DFT results

Bi2GeO5 (Cmc21), +2% biaxial strain in the (100) plane by r²SCAN => volume per atom 15 Å³/atom [observed: unstrained Bi2GeO5 (Cmc21): volume 14.46 Å³/atom (diffraction)]
Ru2CoAl4 (R-3m) by HSE06 => volume per atom 14 Å³/atom
GaAlN2 (C2/m) by PET-MAD-S 1.6 (machine-learned potential) => volume per atom 9 Å³/atom
Mg2HfTiIr2Zn2 (P-4m2) by SOGGA => volume per atom 15 Å³/atom
Co3Pd (P-6m2), no spin by WC => volume per atom 11 Å³/atom
Ni2BC (P-1) by r²SCAN => volume per atom 8 Å³/atom
TiNi3 (Fm-3m) by EAM (force field) => volume per atom 13 Å³/atom [observed: TiNi3 (P63/mmc): volume 11.67 Å³/atom (diffraction)]
Al5Sb3Te3 (Pmm2), +0.5% biaxial strain in the (001) plane by PET-OMat-S+D3(BJ) (machine-learned potential) => volume per atom 30 Å³/atom
GaAl4P2As3 (I-4m2) by r²SCAN => volume per atom 22 Å³/atom
IrSbP (P21/c), +1.6% biaxial strain in the (001) plane by SevenNet-0 (machine-learned potential) => volume per atom 19 Å³/atom
Li3Ga (Fm-3m) by r²SCAN (remark: doubtful) => volume per atom 16 Å³/atom
KRhS2 (R3m) by r²SCAN => volume per atom 20 Å³/atom
AlGa3Te3Se (Cm), -1% biaxial strain in the (001) plane by HSE06+D3 => volume per atom 29 Å³/atom
FeC6Ge2N6 (P-3), at 1 GPa by r²SCAN+rVV10 (remark: doubtful: the cells may differ in a second way, such as a distortion that only some of them made, so their differences needn't come from the stated change) => volume per atom 14 Å³/atom
ScNi4Zn (F-43m), +0.75% biaxial strain in the (001) plane by HISS => volume per atom 13 Å³/atom
LaCuZnGe2 (I-4m2) by HSE06 => volume per atom 19 Å³/atom